Formula	Symmetry	System	Theory	Remark	Result	lab value
SiMnSe4	C2/m	-	optPBE-vdW	-	density of electronic states g(E) within roughly 0.2 eV on either side of the Fermi level 0.241 states/eV per atom; spin polarization near the Fermi level 0.48 %; highest spin magnetic moment among all atomic sites 2.893 Bohr magnetons	-
AgInSe2	R-3m, no. 166	-	LDA	-	density of electronic states g(E) within roughly 0.2 eV on either side of the Fermi level 0.352 states/eV per atom; mean Fermi speed 4.141 10⁵ m/s	-
CoPd	Pm-3m	-	WC	-	density of electronic states g(E) within roughly 0.2 eV on either side of the Fermi level 1.598 states/eV per atom; mean Fermi speed 2.470 10⁵ m/s; spin polarization near the Fermi level -87.39 %; highest spin magnetic moment among all atomic sites 1.961 Bohr magnetons	CoPd (alloy, Fm-3m): ordered moment = 2 μB (for Co, neutron diffuse scattering)
MnTe2	R-3m, no. 166	-1.6% biaxial strain in the (0001) plane	rMS-RPBEl	-	density of electronic states g(E) within roughly 0.2 eV on either side of the Fermi level 0.460 states/eV per atom; spin polarization near the Fermi level 52.86 %; highest spin magnetic moment among all atomic sites 3.322 Bohr magnetons	unstrained MnTe2 (cubic, Pa-3): ordered moment = 5 μB (for Mn, 4.2 K)
Pd8CuAg	P4/m	-	r²SCAN	-	density of electronic states g(E) within roughly 0.2 eV on either side of the Fermi level 1.551 states/eV per atom	-
In3Ag2Co2Sb3	P3m1, no. 156	-	AM05	-	density of electronic states g(E) within roughly 0.2 eV on either side of the Fermi level 0.536 states/eV per atom	-
Mn2FeNi2CoAl2	P-4m2, no. 115	-	PBEsol+SOC	-	density of electronic states g(E) within roughly 0.2 eV on either side of the Fermi level 0.573 states/eV per atom; highest spin magnetic moment among all atomic sites 2.910 Bohr magnetons; largest single-atom μ_orb (magnitude) 0.037 Bohr magnetons	-
YFe2Ge2	I4/mmm, no. 139	on the lattice of YPt2Ge2	r²SCAN	-	density of electronic states g(E) within roughly 0.2 eV on either side of the Fermi level 0.754 states/eV per atom; spin polarization near the Fermi level -56.67 %; highest spin magnetic moment among all atomic sites 2.813 Bohr magnetons	-
Fe4Pt2Au3	Imm2, no. 44	-	PBEsol	-	density of electronic states g(E) within roughly 0.2 eV on either side of the Fermi level 0.847 states/eV per atom; spin polarization near the Fermi level -61.91 %; highest spin magnetic moment among all atomic sites 2.836 Bohr magnetons	-
Co2Pt2PdNi	P4mm, no. 99	-0.75% biaxial strain in the (001) plane	PBEsol	-	density of electronic states g(E) within roughly 0.2 eV on either side of the Fermi level 1.071 states/eV per atom; spin polarization near the Fermi level -58.62 %; highest spin magnetic moment among all atomic sites 1.880 Bohr magnetons; energy relative to the unstrained structure 1.560 meV atom⁻¹; direction-averaged in-plane stress σip (positive for tension) -2.689 GPa	-
Ga4Sb3N	Pm-3m	-	BEEF-vdW	doubtful	density of electronic states g(E) within roughly 0.2 eV on either side of the Fermi level 0.642 states/eV per atom	-
CoAu2Ni2	I4mm, no. 107	-	MS-PBEl	-	density of electronic states g(E) within roughly 0.2 eV on either side of the Fermi level 0.896 states/eV per atom; spin polarization near the Fermi level -63.21 %; highest spin magnetic moment among all atomic sites 1.914 Bohr magnetons	-
RePtS2Se2	Pm, no. 6	-	OFR2	-	density of electronic states g(E) within roughly 0.2 eV on either side of the Fermi level 0.563 states/eV per atom	-
Hf2Pt3Cu3	Pmmm	at 3 GPa	r²SCAN	-	density of electronic states g(E) within roughly 0.2 eV on either side of the Fermi level 0.645 states/eV per atom	-
Mn6FeInO2	Fm-3m, no. 225	-3.6% biaxial strain in the (001) plane	MVS	-	density of electronic states g(E) within roughly 0.2 eV on either side of the Fermi level 0.539 states/eV per atom; spin polarization near the Fermi level -39.63 %; highest spin magnetic moment among all atomic sites 3.793 Bohr magnetons	-
IrPtNi3Al5	P4mm	+2.4% biaxial strain in the (001) plane	r²SCAN	-	density of electronic states g(E) within roughly 0.2 eV on either side of the Fermi level 0.346 states/eV per atom; energy relative to the unstrained structure 8.513 meV atom⁻¹; direction-averaged in-plane stress σip (positive for tension) 4.133 GPa	-
Hf3Co2Li3	P-62m, no. 189	-	PBEsol	-	density of electronic states g(E) within roughly 0.2 eV on either side of the Fermi level 0.778 states/eV per atom	-
MoRu2B4	Immm, no. 71	on the lattice of MoFe2B4	PBEsol	-	density of electronic states g(E) within roughly 0.2 eV on either side of the Fermi level 0.507 states/eV per atom	-
PdSn4	Ccce	+3% uniaxial strain along [100], other dimensions held	AM05	doubtful	density of electronic states g(E) within roughly 0.2 eV on either side of the Fermi level 0.427 states/eV per atom	-
Pd2CuSn4	R-3m, no. 166	+3% biaxial strain in the (11-20) plane, other dimensions held	HSE06	-	density of electronic states g(E) within roughly 0.2 eV on either side of the Fermi level 0.307 states/eV per atom; energy relative to the unstrained structure 20.91 meV atom⁻¹; direction-averaged in-plane stress σip (positive for tension) 4.956 GPa	-
Al4NAs3	Pmm2, no. 25	-	r²SCAN	-	density of electronic states g(E) within roughly 0.2 eV on either side of the Fermi level 0.021 states/eV per atom	-
Cd5Al2	I4/mmm	at 2.5 GPa	r2SCAN+SOC	-	density of electronic states g(E) within roughly 0.2 eV on either side of the Fermi level 0.261 states/eV per atom	-
FeRh2Ga3	P4/mmm, no. 123	-	LDA	-	density of electronic states g(E) within roughly 0.2 eV on either side of the Fermi level 0.428 states/eV per atom	-
WGe2	Fddd, no. 70	-	r2SCAN-L	-	density of electronic states g(E) within roughly 0.2 eV on either side of the Fermi level 0.456 states/eV per atom	-
AuNi2InSb	P3m1, no. 156	-	LDA (VWN)	-	density of electronic states g(E) within roughly 0.2 eV on either side of the Fermi level 0.407 states/eV per atom	-
MgCoIrSn	F-43m, no. 216	+3% biaxial strain in the (110) plane, other dimensions held	PBEsol	-	density of electronic states g(E) within roughly 0.2 eV on either side of the Fermi level 0.477 states/eV per atom; mean Fermi speed 4.349 10⁵ m/s; spin polarization near the Fermi level 41.87 %; highest spin magnetic moment among all atomic sites 0.521 Bohr magnetons; orbital part of the moment on the most strongly magnetic element 0.012 Bohr magnetons; energy relative to the unstrained structure 28.39 meV atom⁻¹	-
θ-TaN	-	-3.6% biaxial strain in the (10-10) plane	revTPSS	-	density of electronic states g(E) within roughly 0.2 eV on either side of the Fermi level 0.041 states/eV per atom	-
WPtNi2Ge2	P4mm, no. 99	-	optPBE-vdW	-	density of electronic states g(E) within roughly 0.2 eV on either side of the Fermi level 0.687 states/eV per atom	-
Ti2PtSe6	C2/m, no. 12	at 1.5 GPa	r2SCAN+D3(BJ)	-	density of electronic states g(E) within roughly 0.2 eV on either side of the Fermi level 0.104 states/eV per atom	-
Sr3Tl	P4/mmm, no. 123	on the lattice of Sr3Al	r²SCAN	doubtful	density of electronic states g(E) within roughly 0.2 eV on either side of the Fermi level 0.912 states/eV per atom; mean Fermi speed 3.737 10⁵ m/s	-
RuPd3Ir2Si3	Amm2, no. 38	on the lattice of RuPd3Ni2Si3	LAK	-	density of electronic states g(E) within roughly 0.2 eV on either side of the Fermi level 0.458 states/eV per atom	-
Cu4NiCd	P4/mmm	-	MS-B86bl	-	density of electronic states g(E) within roughly 0.2 eV on either side of the Fermi level 0.359 states/eV per atom	-